First-principles data

monoclinic Ga<sub>3</sub>In<sub>3</sub>P<sub>2</sub>As<sub>4</sub> (space group #8)
functional: PET-OMat-S (machine-learned potential)
bulk modulus K: 55 GPa

cubic perovskite BaNbO3 (space group Pm-3m)
functional: CHGNet 0.3.0 (machine-learned potential)
bulk modulus K: 139 GPa

rhombohedral ordered Ge<sub>0.2</sub>Si<sub>0.8</sub>C (space group #160)
functional: GFN1-xTB (tight binding)
bulk modulus K: 197 GPa

monoclinic Ge<sub>5</sub>Si<sub>7</sub> (space group #8)
functional: PET-MAD-S 1.6 (machine-learned potential)
bulk modulus K: 80 GPa

fcc Co
functional: WC
bulk modulus K: 239 GPa
experiment: bulk modulus = 182 GPa (300 K)

alpha′-Ag3In (space group Pm-3m)
functional: PBE
bulk modulus K: 79 GPa

trigonal Sn<sub>2</sub>CdSSe<sub>2</sub> (space group #156)
functional: PET-OMAD-S (machine-learned potential)
bulk modulus K: 60 GPa

TaTi3C4 (space group Pm-3m)
functional: r²SCAN
bulk modulus K: 286 GPa

cubic Ag<sub>2</sub>Mg (space group #227)
functional: vdW-DF
bulk modulus K: 61 GPa

trigonal InScYN<sub>3</sub> (space group #156)
functional: SevenNet-0+D3(BJ) (machine-learned potential)
bulk modulus K: 159 GPa

hexagonal Mo<sub>2</sub>HfN<sub>3</sub> (space group #187)
functional: MACE-MPA-0 (machine-learned potential)
bulk modulus K: 326 GPa

tetragonal ordered Nb<sub>0.5</sub>Ta<sub>0.5</sub>C (space group #123)
functional: PBEsol
bulk modulus K: 334 GPa

cubic CeO<sub>2</sub>
functional: PBE
bulk modulus K: 172 GPa
experiment: bulk modulus = 202 GPa (cubic fluorite, high-pressure powder XRD)

γ-CuTi-type AgZr
functional: LDA
bulk modulus K: 137 GPa

ZrGe2Si3N8 (space group C2)
functional: SevenNet-0 (machine-learned potential)
bulk modulus K: 163 GPa

In3PAsSb (space group Imm2)
functional: PET-OMAD-S+D3(BJ) (machine-learned potential)
bulk modulus K: 57 GPa

orthorhombic Sn<sub>2</sub>GePb<sub>2</sub> (space group #44)
functional: PBEsol
bulk modulus K: 38 GPa

orthorhombic Pb<sub>3</sub>Pd<sub>5</sub> (space group #55)
functional: PET-OMat-S (machine-learned potential)
bulk modulus K: 73 GPa

wurtzite BeTe
functional: PET-OMAD-S (machine-learned potential)
bulk modulus K: 59 GPa
experiment: BeTe (F-43m): bulk modulus = 66.8 GPa

rhombohedral TiRuSi<sub>4</sub> (space group #166)
functional: MACE-MPA-0 (machine-learned potential)
bulk modulus K: 108 GPa

wurtzite InAs (space group #186)
functional: MACE-MPA-0 (machine-learned potential)
bulk modulus K: 53 GPa
experiment: InAs (F-43m): bulk modulus = 59.1 GPa (300 K, average of literature values)

Sn6C5Ge (space group P31m)
functional: MACE-MPA-0 (machine-learned potential)
bulk modulus K: 109 GPa

wurtzite AlAs (space group P63mc)
functional: RPBE+D3
bulk modulus K: 71 GPa
experiment: AlAs (zincblende, F-43m): bulk modulus = 77 GPa

cubic NbP (space group #225)
functional: PBE
bulk modulus K: 171 GPa
experiment: NbP (I41md): bulk modulus = 207 GPa (synchrotron XRD in a diamond anvil cell)